DFT results

Compound	Space group	Case	Method	Atomic volume [Å³ per atom]	observed
Sc₂SiGeSe₆	R3	(0001) in-plane biaxial strain of -1.5%	MACE-MPA-0+D3(BJ) (machine-learned potential)	23.0	-
AlInWO₆	P312	-	BEEF-vdW	10.9	-
rutile SnO2	P42/mnm	-	rSCAN	12.0	volume 11.92 Å³/atom (diffraction)
Hf₂N₂S	Immm	[010] axis strained uniaxially by -3.6%	GGA-PBEsol	16.2	-